DFT results

## InSe, 2D form
PBE results
lattice constant a: 4.085 Å
nearest-neighbor distance averaged over all atoms: 2.682 Å
thickness excluding van der Waals radii: 5.380 Å
shortest In–X distance (X in the first shell): 2.682 Å
maximum first-shell bond length around indium: 2.826 Å

## TiTaAl6 (Cmmm), -3% biaxial strain in the (001) plane
PBEsol results
lattice constant a: 5.239 Å
lattice constant b: 8.293 Å
unit-cell edge length c: 5.448 Å
calculated density: 5.482 g cm⁻³
nearest-neighbor distance averaged over all atoms: 2.620 Å
shortest Ti–X distance (X in the first shell): 2.620 Å

## SnSiO4 (Cmmm), +1.6% uniaxial strain along [100]
PBEsol results
lattice constant a: 6.376 Å
lattice constant b: 6.443 Å
unit-cell edge length c: 2.934 Å
calculated density: 5.808 g cm⁻³
nearest-neighbor distance averaged over all atoms: 1.851 Å
shortest Si–X distance (X in the first shell): 1.788 Å

## ordered In0.5Al0.5Te (R-3m), -2.4% uniaxial strain along [11-20]
PBE results
lattice constant a: 4.158 Å
unit-cell edge length c: 23.64 Å
calculated density: 5.679 g cm⁻³
nearest-neighbor distance averaged over all atoms: 2.965 Å
shortest Al–X distance (X in the first shell): 2.831 Å
maximum first-shell bond length around aluminum: 2.874 Å

## Sb2S3, sheet
PBE results
lattice constant a: 3.867 Å
lattice constant b: 11.06 Å
nearest-neighbor distance averaged over all atoms: 2.519 Å
thickness excluding van der Waals radii: 4.961 Å

## K6TaNbSe16 (C2), +2% biaxial strain in the (001) plane
PBE results
lattice constant a: 13.69 Å
lattice constant b: 8.765 Å
unit-cell edge length c: 13.13 Å
calculated density: 3.802 g cm⁻³
nearest-neighbor distance averaged over all atoms: 2.651 Å
shortest Nb–X distance (X in the first shell): 2.667 Å

## MnP-type NiSi (Pnma), +2.4% biaxial strain in the (100) plane
PBE results
lattice constant a: 5.056 Å
lattice constant b: 3.471 Å
unit-cell edge length c: 5.738 Å
calculated density: 5.725 g cm⁻³
nearest-neighbor distance averaged over all atoms: 2.299 Å
shortest Si–X distance (X in the first shell): 2.299 Å
expt.: NiSi (Pnma): a = 5.186, b = 3.331, c = 5.625 Å (powder X-ray diffraction, on the paper's own axes); unstrained NiSi (Pnma): density = 5.927 g/cm³ (X-ray)

## CuSbBr2I2 (P2/m), at 1.5 GPa
PBE+D3(BJ) results
lattice constant a: 6.251 Å
lattice constant b: 3.975 Å
unit-cell edge length c: 7.014 Å
calculated density: 5.711 g cm⁻³
nearest-neighbor distance averaged over all atoms: 2.789 Å
avg. NN distance at the Sb site (6 neighbors): 2.885 Å

## ordered Ta0.5Nb0.5N (P3m1), -1% uniaxial strain along [11-20]
PBEsol results
lattice constant a: 2.951 Å
unit-cell edge length c: 16.64 Å
calculated density: 12.06 g cm⁻³
nearest-neighbor distance averaged over all atoms: 2.186 Å
shortest Ta–X distance (X in the first shell): 2.183 Å
maximum first-shell bond length around tantalum: 2.203 Å

## AlZrGeN (P-6m2), at 1.5 GPa
rev-vdW-DF2 results
lattice constant a: 3.345 Å
unit-cell edge length c: 14.97 Å
calculated density: 4.689 g cm⁻³
nearest-neighbor distance averaged over all atoms: 2.423 Å
avg. NN distance at the Zr site (3 neighbors): 2.064 Å

## C54 TiGe2 (Fddd)
PBEsol results
lattice constant a: 4.993 Å
lattice constant b: 8.527 Å
unit-cell edge length c: 8.734 Å
calculated density: 6.900 g cm⁻³
nearest-neighbor distance averaged over all atoms: 2.610 Å
shortest Ge–X distance (X in the first shell): 2.610 Å
expt.: a = 8.611, b = 5.031, c = 8.789 Å (powder XRD, on the paper's own axes), density = 6.69 g/cm³ (TiSi2 type, X-ray)

## Ba3ZrTi2O9 (Amm2), +2% biaxial strain in the (001) plane
r2SCAN results
lattice constant a: 4.162 Å
lattice constant b: 5.863 Å
unit-cell edge length c: 17.09 Å
calculated density: 5.918 g cm⁻³
nearest-neighbor distance averaged over all atoms: 2.141 Å
shortest Ti–X distance (X in the first shell): 1.881 Å